{"compound": "HfSi3O8", "space_group": "Immm", "method": "r2SCAN+rVV10", "remark": "doubtful: it includes the strain energy of another functional's geometry", "energy of formation [eV per atom]": -3.1}
{"compound": "CdPbO2", "space_group": "P21/m", "method": "DFT (PBEsol)", "energy of formation [eV per atom]": -0.9}
{"compound": "InGa2AlSb4", "space_group": "Cm", "method": "DFT-LDA", "energy of formation [eV per atom]": -0.1}
{"compound": "LiTaO3", "space_group": "R-3c", "lab value": "LiTaO3 (rhombohedral, R3c): formation enthalpy = -1416 kJ/mol (powder, 298 K, oxide melt solution calorimetry with thermochemical cycle)", "method": "DFT (PBEsol)", "energy of formation [eV per atom]": -2.7}
{"compound": "BaTiF6", "space_group": "P2/m", "method": "DFT (PBE)", "energy of formation [eV per atom]": -3.2}
{"compound": "ZrHfO4", "space_group": "Cmmm", "method": "DFT (PBEsol)", "remark": "doubtful: it includes the strain energy of another functional's geometry", "energy of formation [eV per atom]": -3.6}
{"compound": "Sb4S3Se3", "space_group": "P2/m", "method": "r2SCAN+D3(BJ)", "energy of formation [eV per atom]": -0.3}
{"compound": "CaSc2Si2O8", "space_group": "P-3c1", "method": "vdW-DF-cx", "remark": "doubtful: it includes the strain energy of another functional's geometry", "energy of formation [eV per atom]": -3.2}
{"compound": "WPt", "space_group": "P4/nmm", "method": "PET-OMat-S (machine-learned potential)", "energy of formation [eV per atom]": -0.2}
{"compound": "Sn3N4", "space_group": "P31c", "method": "DFT (PBE)", "remark": "doubtful: it includes the strain energy of another functional's geometry", "energy of formation [eV per atom]": 0.3}
{"compound": "NbWCN", "space_group": "P3m1", "method": "DFT (PBE)", "remark": "doubtful: it includes the strain energy of another functional's geometry", "energy of formation [eV per atom]": -0.6}
{"compound": "ringwoodite (Mg2SiO4)", "lab value": "formation enthalpy = -2133.2 kJ/mol, or -3.1585 eV/atom (γ (spinel), 298 K, assessed from calorimetry and phase equilibria)", "method": "DFT-LDA", "remark": "doubtful: it includes the strain energy of another functional's geometry", "energy of formation [eV per atom]": -3.2}
{"compound": "MgNiPCl", "space_group": "I-4m2", "method": "DFT (PBE)", "energy of formation [eV per atom]": -0.5}
{"compound": "In2Al2PAs3", "space_group": "R3m", "method": "DFT (PBEsol)", "energy of formation [eV per atom]": -0.3}
{"compound": "SnAl3", "space_group": "Cmmm", "method": "DFT (PBE)", "energy of formation [eV per atom]": 0.2}
{"compound": "Zn2HfSiO6", "space_group": "R3", "method": "DFT (PBE)", "energy of formation [eV per atom]": -2.3}